Computed values

1. TaSbS5 (No. 107): DFT (PBEsol) atomic volume 33 Å^3/atom
2. NiPt3GeSi3 (No. 6), +2% axial strain in the [100] direction: DFT (PBEsol) atomic volume 15 Å^3/atom
3. InSc2 (No. 194), (10-10)-plane biaxial strain: -1.2%: PET-OMAD-S (machine-learned potential) atomic volume 22 Å^3/atom
4. zinc-blende InP (F-43m), +2% biaxial strain in the (001) plane: PBE+D4 atomic volume 26 Å^3/atom; vs experiment: unstrained InP (F-43m): volume 25.41 Å³/atom (diffraction)